When tetragonal trinickel phosphide is calculated with AM05, the formation energy from the elements is -0.5 eV atom⁻¹. In the lab, it shows a formation enthalpy of -52.57 kcal/mol (298 K).
We ran BEEF-vdW on TeCl4 [C2/c] and found that its mean atomic volume is 33 Å³/atom. Measurements on TeCl4 (C2/c) find a volume of 29.59 Å³/atom (173 K, diffraction).